First-principles data

Crystal, Symmetry, Case, Theory, Remark, Result, measured
NaLiBa2As2, #189, biaxially strained by +3% in the (10-10) plane, HSE06@PBE, -, calculated bandgap 1.5 eV, -
cadmium monosulfide, #186, -, DFT (PBE), -, crystal density 4.584 g/cm³; mean nearest-neighbor separation 2.570 Å; length of lattice vector a 4.201 Å; cell length c 13.70 Å; mean distance between the cadmium site and the 4 closest atoms 2.571 Å, "CdS (greenockite, hexagonal, P63mc): density = 4.82 g/cm³"
CdCuO2, #123, -, r²SCAN+rVV10, doubtful, N(E) within ~0.2 eV of EF 0.185 states/eV per atom, -
AlBN2, #38, -, HSE06 hybrid DFT, -, calculated bandgap 3.6 eV, -
Li2Fe2PAs, #99, -, DFT (PBEsol), -, volume 14 Å^3/atom, -
zinc metasilicate, #72, -, revPBE+D3(BJ), doubtful: it includes the strain energy of another functional's geometry, relative energy vs. the Cm polymorph -90.98 meV/atom, -
InGaSSe, #156, biaxially strained by +1.2% in the (0001) plane, PBE+D3(BJ), -, length of lattice vector a 3.866 Å; cell length c 31.86 Å; crystal density 4.760 g/cm³; mean nearest-neighbor separation 2.516 Å; minimum first-shell coordination distance d_min of Se 2.501 Å; distance from Se to its farthest first-shell neighbor 2.627 Å, -
InVO4, I41/a, -, DFT (PBEsol), without LO-TO splitting, highest-frequency Γ mode without LO–TO splitting 812 cm^-1, InVO4 (Cmcm): highest zone-centre phonon = 918 cm⁻¹ (Raman)
ilmenite lithium metaniobate, -, -, HSE06@PBE, -, calculated bandgap 5.9 eV, LiNbO3 (R3c): band gap = 4.0 eV (approximate)
Ag3Cl2Br, #71, -, GFN1-xTB (tight binding), without LO-TO splitting, highest-frequency Γ mode without LO–TO splitting 185 cm^-1, -
SnGe2C3, #44, -, PBE0, -, calculated bandgap 2.8 eV, -
bcc elemental iron, -, -, DFT (PBE), -, bulk modulus K 195 GPa, "bulk modulus = 172 GPa (α, 293 K)"
perovskite SrTaNO2, #140, biaxially strained by -1.2% in the (001) plane, DFT (PBEsol), -, directional harmonic mean hole mass ⟨1/mh*⟩⁻¹ 0.374 mₑ; E_strain 4.563 meV/atom; average in-plane stress (tensile positive) -4.581 GPa, -
In2Al2PAs3, #8, under uniaxial strain of -2.4% in the [010] direction, PET-OMAD-S (machine-learned potential), -, "E_strain 3.772 meV/atom; uniaxial stress (+ tensile, − compressive) -2.058 GPa", -
SnSi3C4, #156, -, DFT (PBE), -, bulk modulus K 182 GPa, -
m-lithium zirconium oxide, -, biaxially strained by +1% in the (001) plane, HSE06@PBE, -, calculated minimum direct band gap 5.849 eV, "unstrained Li2ZrO3 (C2/c): smallest direct gap = 5.5 eV (powder, UV-vis diffuse reflectance)"
ScTaSb2Cl2, #10, -, r²SCAN+D3(BJ), -, enthalpy of formation -0.8 eV/atom, -
lithium indate, #65, -, SevenNet-l3i5 (machine-learned potential), -, bulk modulus K 70 GPa, -
MgZnO2, #156, -, MACE-MPA-0 (machine-learned potential), -, relative energy vs. the Cm polymorph 1.26 meV/atom, -
In2Al3P3As2, #160, biaxially strained by +0.8% in the (0001) plane, PET-OMAD-S (machine-learned potential), -, volume 24 Å^3/atom, -
InAlPSb, #25, under uniaxial strain of -3% in the [001] direction, DFT (PBEsol), -, "E_strain 3.885 meV/atom; uniaxial stress (+ tensile, − compressive) -1.482 GPa", -
Ni2In-type dicobalt germanide, -, -, DFT (PBE), -, N(E) within ~0.2 eV of EF 1.112 states/eV per atom, -
Fe3C4, #227, -, DFT (PBEsol), -, calculated bandgap 0.0 eV, -
Ge3CO8, #5, -, DFT (PBEsol), -, VRH shear modulus G 32.74 GPa; Young's modulus (Voigt–Reuss–Hill average) 75.31 GPa, -